First-principles data

We ran HSEsol on tetragonal AuAlGeSe4 (space group I-4) and found that its calculated energy gap is 1.87 eV.

We ran SG4 on monoclinic In3Al2P2N2As (space group Pm) (under uniaxial strain of +3% in the [001] direction, other dimensions fixed) and found that its calculated energy gap is 0.00 eV.

We ran HSE06 on tetragonal Au2CuSbS4 (space group I-42m) (in the Ag2CuSbS4 lattice) and found that its calculated energy gap is 0.00 eV.

When tetragonal Ir3Co4Ni (space group P4mm) is calculated with r²SCAN, the calculated energy gap is 0.00 eV.

We ran HSE06 on tetragonal CoIn6 (space group P4/mmm) (-1% [100] uniaxial strain) and found that its calculated energy gap is 0.00 eV.

When orthorhombic TaRh2B4 (space group Immm) is calculated with HSE12, the calculated energy gap is 0.00 eV.

We ran rVV10 on triclinic C14H14Cl2N2OHg (space group P-1) and found that its calculated energy gap is 1.88 eV.

We ran GW (G0W0 from r2SCAN) on orthorhombic YScO3 (space group Pmn21) and found that its calculated energy gap is 3.91 eV. Experimentally, YScO3 (amorphous) has a band gap of 6.0 eV (film).

We ran PBE0 on TiMnO3 (space group R3c) and found that its calculated energy gap is 3.91 eV.

We ran LDA (VWN) on MoSe2 (space group P-6m2) (at 2 GPa) and found that its calculated energy gap is 0.77 eV. In the lab, MoSe2 (2H, P63/mmc) at ambient pressure shows a band gap of 1.08 eV (300 K, photocurrent spectroscopy).

When orthorhombic In3GaAs3Sb (space group Amm2) is calculated with HSE06, the calculated energy gap is 0.34 eV.

We ran TASK on In2AlP2As (space group P3m1) (+1.6% biaxial strain in the (0001) plane, other dimensions held) and found that its calculated energy gap is 1.62 eV.